formula, space group, system, method, remark, result, measured
rhombohedral TaRuNiSi3, R3m, -, PET-OMat-S (machine-learned potential), -, elastic constant C44 57.59 GPa; ν_VRH 0.356; polycrystalline longitudinal elastic wave velocity v_l 5.627 km/s; S-wave velocity of the polycrystalline material 2.664 km/s; Debye temperature Θ_D from the average sound velocity 359.5 K, -
tetragonal MgCdHg2Se4, I-42m, -, SevenNet-0 (machine-learned potential), -, elastic constant C44 17.85 GPa; ν_VRH 0.368; polycrystalline longitudinal elastic wave velocity v_l 3.186 km/s; S-wave velocity of the polycrystalline material 1.454 km/s; Debye temperature Θ_D from the average sound velocity 157.5 K, -
tetragonal HfPd2In, P4/mmm, -, MACE-MPA-0 (machine-learned potential), -, elastic constant C44 34.70 GPa; ν_VRH 0.330; polycrystalline longitudinal elastic wave velocity v_l 3.544 km/s; S-wave velocity of the polycrystalline material 1.784 km/s; Debye temperature Θ_D from the average sound velocity 225.0 K, "HfPd2In (Heusler, Fm-3m): Debye temperature = 243 K (ceramic, calorimetric, specific heat)"
trigonal InGa2NAs2, P3m1, -, PET-OMat-S (machine-learned potential), -, elastic constant C44 25.55 GPa; ν_VRH 0.374; empirically predicted hardness H_V 2.591 GPa; polycrystalline longitudinal elastic wave velocity v_l 3.973 km/s; S-wave velocity of the polycrystalline material 1.780 km/s; Debye temperature Θ_D from the average sound velocity 215.4 K, -
tetragonal WCo3Ni4, I4/mmm, -, EAM (force field), -, elastic constant C44 120.0 GPa; ν_VRH 0.385; polycrystalline longitudinal elastic wave velocity v_l 4.871 km/s; S-wave velocity of the polycrystalline material 2.109 km/s; Debye temperature Θ_D from the average sound velocity 314.6 K, -
MgZrRuRh, P-42m, -, MACE-MPA-0 (machine-learned potential), -, elastic constant C44 64.24 GPa; ν_VRH 0.302; polycrystalline longitudinal elastic wave velocity v_l 5.427 km/s; S-wave velocity of the polycrystalline material 2.889 km/s; Debye temperature Θ_D from the average sound velocity 378.5 K, -
tetragonal LaPt3Ge, P4mm, -, PET-OMat-S (machine-learned potential), -, elastic constant C44 52.85 GPa; ν_VRH 0.333; polycrystalline longitudinal elastic wave velocity v_l 3.795 km/s; S-wave velocity of the polycrystalline material 1.900 km/s; Debye temperature Θ_D from the average sound velocity 234.9 K, -
In3Ga2N5, I-4m2, -, PBEsol, -, elastic constant C44 94.37 GPa; ν_VRH 0.307; empirically predicted hardness H_V 10.22 GPa; polycrystalline longitudinal elastic wave velocity v_l 6.022 km/s; S-wave velocity of the polycrystalline material 3.180 km/s; Debye temperature Θ_D from the average sound velocity 441.9 K, -
Zr4CdC3, P63/mmc, -, PET-OMAD-S (machine-learned potential), -, elastic constant C44 49.88 GPa; ν_VRH 0.267; polycrystalline longitudinal elastic wave velocity v_l 5.620 km/s; S-wave velocity of the polycrystalline material 3.168 km/s; Debye temperature Θ_D from the average sound velocity 422.0 K, -
cubic MgHfCo2, Fm-3m, -, PBEsol, -, elastic constant C44 86.13 GPa; ν_VRH 0.273; polycrystalline longitudinal elastic wave velocity v_l 5.221 km/s; S-wave velocity of the polycrystalline material 2.917 km/s; Debye temperature Θ_D from the average sound velocity 402.8 K, -
cubic Rh2AuGe, Fm-3m, fixed Rh2CuGe cell, PBEsol+SOC, -, elastic constant C44 48.29 GPa; ν_VRH 0.448; polycrystalline longitudinal elastic wave velocity v_l 5.406 km/s; S-wave velocity of the polycrystalline material 1.653 km/s; Debye temperature Θ_D from the average sound velocity 239.0 K, -
hexagonal MgCdCu3Al, P63mc, -, PET-OMAD-S (machine-learned potential), -, elastic constant C44 41.27 GPa; ν_VRH 0.280; polycrystalline longitudinal elastic wave velocity v_l 4.922 km/s; S-wave velocity of the polycrystalline material 2.720 km/s; Debye temperature Θ_D from the average sound velocity 370.8 K, -
rhombohedral Ru3AlCo3, R3m, -, PET-OMat-S (machine-learned potential), not the ground state, elastic constant C44 90.23 GPa; ν_VRH 0.280; polycrystalline longitudinal elastic wave velocity v_l 6.062 km/s; S-wave velocity of the polycrystalline material 3.351 km/s; Debye temperature Θ_D from the average sound velocity 475.4 K, -
Ti2Co2Cu2InAl, P-4m2, -, SevenNet-l3i5 (machine-learned potential), -, elastic constant C44 52.05 GPa; ν_VRH 0.393; polycrystalline longitudinal elastic wave velocity v_l 5.039 km/s; S-wave velocity of the polycrystalline material 2.114 km/s; Debye temperature Θ_D from the average sound velocity 297.4 K, -
Y2IrCu3, R-3m, -, PET-OMat-S (machine-learned potential), -, elastic constant C44 47.14 GPa; ν_VRH 0.344; polycrystalline longitudinal elastic wave velocity v_l 4.205 km/s; S-wave velocity of the polycrystalline material 2.048 km/s; Debye temperature Θ_D from the average sound velocity 266.1 K, -
CuZnAs, P63mc, -, SevenNet-0 (machine-learned potential), -, elastic constant C44 14.17 GPa; ν_VRH 0.357; polycrystalline longitudinal elastic wave velocity v_l 3.915 km/s; S-wave velocity of the polycrystalline material 1.845 km/s; Debye temperature Θ_D from the average sound velocity 234.8 K, -
cubic TaRuFeTl, F-43m, -, r2SCAN, -, elastic constant C44 107.7 GPa; ν_VRH 0.311; polycrystalline longitudinal elastic wave velocity v_l 4.904 km/s; S-wave velocity of the polycrystalline material 2.566 km/s; Debye temperature Θ_D from the average sound velocity 343.3 K, -
tetragonal FeCo5Li2, I4/mmm, -, MACE-MPA-0 (machine-learned potential), -, elastic constant C44 86.34 GPa; ν_VRH 0.306; polycrystalline longitudinal elastic wave velocity v_l 4.736 km/s; S-wave velocity of the polycrystalline material 2.503 km/s; Debye temperature Θ_D from the average sound velocity 367.8 K, -
tetragonal Ba3GeTe4, P4/mmm, -, MACE-MPA-0 (machine-learned potential), -, elastic constant C44 9.27 GPa; ν_VRH 0.269; polycrystalline longitudinal elastic wave velocity v_l 3.293 km/s; S-wave velocity of the polycrystalline material 1.852 km/s; Debye temperature Θ_D from the average sound velocity 178.6 K, -
tetragonal ordered SrS0.25Se0.75, P4/mmm, -, SevenNet-0 (machine-learned potential), -, elastic constant C44 18.08 GPa; ν_VRH 0.273; polycrystalline longitudinal elastic wave velocity v_l 4.173 km/s; S-wave velocity of the polycrystalline material 2.333 km/s; Debye temperature Θ_D from the average sound velocity 247.6 K, -
tetragonal Zr2FeIr, P4/mmm, -, MACE-MPA-0 (machine-learned potential), -, elastic constant C44 54.25 GPa; ν_VRH 0.349; polycrystalline longitudinal elastic wave velocity v_l 4.547 km/s; S-wave velocity of the polycrystalline material 2.188 km/s; Debye temperature Θ_D from the average sound velocity 283.1 K, -
MnCo2Ni9, P4/mmm, -, MEAM (force field), -, elastic constant C44 116.1 GPa; ν_VRH 0.303; polycrystalline longitudinal elastic wave velocity v_l 5.891 km/s; S-wave velocity of the polycrystalline material 3.133 km/s; Debye temperature Θ_D from the average sound velocity 467.4 K, -
cubic CaZn, Pm-3m, -, r2SCAN, -, elastic constant C44 33.05 GPa; ν_VRH 0.224; polycrystalline longitudinal elastic wave velocity v_l 4.408 km/s; S-wave velocity of the polycrystalline material 2.628 km/s; Debye temperature Θ_D from the average sound velocity 298.7 K, -
cubic perovskite silver tantalate, -, fixed KTaO3 cell, r2SCAN, -, elastic constant C44 68.42 GPa; ν_VRH 0.295; polycrystalline longitudinal elastic wave velocity v_l 6.158 km/s; S-wave velocity of the polycrystalline material 3.322 km/s; Debye temperature Θ_D from the average sound velocity 472.5 K, -